{"compound": "WMoPt2", "space_group": "Pmm2", "method": "MACE-MPA-0 (machine-learned potential)", "remark": "without LO-TO splitting", "highest Γ-point phonon frequency [1/cm]": 179}
{"compound": "MoS2", "system": "nanosheet, ε_biax = -2.4% in plane", "method": "PET-OMat-S (machine-learned potential)", "remark": "without LO-TO splitting", "highest Γ-point phonon frequency [1/cm]": 468}
{"compound": "Sn2SbTaO6", "space_group": "I4/m", "method": "PBE", "remark": "without LO-TO splitting", "highest Γ-point phonon frequency [1/cm]": 730}
{"compound": "InGaAs2", "space_group": "P3m1", "method": "PBEsol", "remark": "without LO-TO splitting", "highest Γ-point phonon frequency [1/cm]": 244}
{"compound": "ThPt2Si2", "space_group": "I4/mmm", "system": "(100) biaxial strain, ε = -3.6%", "method": "PET-MAD-S 1.6 (machine-learned potential)", "remark": "without LO-TO splitting", "highest Γ-point phonon frequency [1/cm]": 482}
{"compound": "AgHF2", "space_group": "R-3m", "method": "PBEsol+D3(BJ)", "remark": "without LO-TO splitting", "highest Γ-point phonon frequency [1/cm]": 1601}
{"compound": "HfO2", "space_group": "P42/nmc", "system": "+1.5% biaxial strain in the (001) plane", "method": "PBE", "remark": "without LO-TO splitting", "highest Γ-point phonon frequency [1/cm]": 628, "experiment": "unstrained HfO2 (monoclinic, P21/c): highest zone-centre phonon = 774 cm⁻¹ (highest Raman-active mode, Raman spectroscopy)"}
{"compound": "NaLi2Bi3S6", "space_group": "C2/m", "system": "(010) biaxial strain, ε = +1.5%", "method": "PBE", "remark": "without LO-TO splitting", "highest Γ-point phonon frequency [1/cm]": 250}
{"compound": "KCuCl2", "space_group": "P4/mmm", "method": "PBE", "remark": "without LO-TO splitting", "highest Γ-point phonon frequency [1/cm]": 265}
{"compound": "In2AsSb", "space_group": "P3m1", "system": "3 GPa", "method": "AM05", "remark": "without LO-TO splitting", "highest Γ-point phonon frequency [1/cm]": 216}
{"compound": "NbWS2Se2", "space_group": "P3m1", "method": "GFN1-xTB (tight binding)", "remark": "without LO-TO splitting", "highest Γ-point phonon frequency [1/cm]": 408}
{"compound": "Zn6O4SeS", "space_group": "P-3m1", "method": "SevenNet-0 (machine-learned potential)", "remark": "without LO-TO splitting", "highest Γ-point phonon frequency [1/cm]": 431}
{"compound": "KLaNb2O6", "space_group": "P4/mmm", "method": "PBE", "remark": "without LO-TO splitting", "highest Γ-point phonon frequency [1/cm]": 656}
{"compound": "Cd2STe", "space_group": "P3m1", "system": "(0001) biaxial strain, ε = -0.75%", "method": "PET-OMAD-S (machine-learned potential)", "remark": "without LO-TO splitting", "highest Γ-point phonon frequency [1/cm]": 257}
{"compound": "RuOCl2", "system": "sheet, -1% biaxial strain in its plane", "method": "PBE", "remark": "without LO-TO splitting", "highest Γ-point phonon frequency [1/cm]": 844}
{"compound": "Cu3TeS3Cl", "space_group": "R3m", "method": "r²SCAN", "remark": "without LO-TO splitting", "highest Γ-point phonon frequency [1/cm]": 355, "experiment": "highest zone-centre phonon = 359 cm⁻¹ (powder, Raman)"}